Simulation summary

Ti2TaMo3 [P2/m] was studied in DFT-PBEsol, where its volume equals 16 Å³ per atom.

LaPtSi [I41md] (under biaxial strain of -0.5% in the (001) plane) was studied in DFT-r2SCAN, where its volume equals 22 Å³ per atom.

Within AM05, AlN [Fm-3m] (-2.4% biaxial strain in the (001) plane) is found to have a volume of 8 Å³ per atom. Experimentally, unstrained AlN (P63mc) has a volume of 10.43 Å³/atom (diffraction).

Within DFT (LDA), Ni6Cu2C [Fm-3m] is found to have a volume of 10 Å³ per atom.

Within HISS, MnFeZn4 [P4/mmm] (+1.6% uniaxial strain along [100]) is found to have a volume of 15 Å³ per atom.

Ti2SeS [Imma] was studied in DFT-PBEsol, where its volume equals 17 Å³ per atom.

Within DFT-PBEsol, TaPtTl [F-43m] is found to have a volume of 20 Å³ per atom.

BaAlGaB2O7 [R3] (+2.4% uniaxial strain parallel to [11-20]) was studied in DFT-PBEsol, where its volume equals 15 Å³ per atom.

Within DFT-HSE06, Ca2CuNiGe2 [P-4m2] is found to have a volume of 20 Å³ per atom.

Within DFT-HSE06, TiIrRhCd [F-43m] is found to have a volume of 15 Å³ per atom.

Within DFT-PBEsol, WFe2Ni [P4/mmm] (at 2.5 GPa) is found to have a volume of 11 Å³ per atom.

LaSc2Zn [P4/mmm] was studied in DFT-r2SCAN, where its volume equals 25 Å³ per atom.

Within optB86b-vdW, Ga2InNSb2 [Imm2] is found to have a volume of 24 Å³ per atom.

Cs2AuI [R3m] was studied in PET-MAD-S 1.6 (machine-learned potential), where its volume equals 52 Å³ per atom.

Within rigid-ion Morse (force field), SrZrO3 [P63/mmc] is found to have a volume of 15 Å³ per atom. When SrZrO3 (Pnma) is measured, the volume is 13.79 Å³/atom (diffraction).

Within WC, TaNbWRu [P4mm] is found to have a volume of 16 Å³ per atom.

MoS3 [Imma] was studied in DFT-r2SCAN, where its volume equals 19 Å³ per atom.

Within optB86b-vdW, Ir [R-3m] is found to have a volume of 14 Å³ per atom. In experiments on Ir (Fm-3m), the volume is 14.15 Å³/atom (diffraction).

Within r²SCAN+rVV10, HfPtS2Se2 [C2/m] is found to have a volume of 23 Å³ per atom.

Within MACE-MPA-0 (machine-learned potential), ScRu2Si2 [I4/mmm] is found to have a volume of 16 Å³ per atom.

Within DFT-PBEsol, Ga5NAs4 [Imm2] is found to have a volume of 20 Å³ per atom.

Within SG4, ZrIn3 [Fmmm] is found to have a volume of 22 Å³ per atom.

Within r²SCAN+D4, Cs6OTeS [P3m1] is found to have a volume of 40 Å³ per atom.

Al2STe2 [Imm2] was studied in DFT-HSE06, where its volume equals 30 Å³ per atom.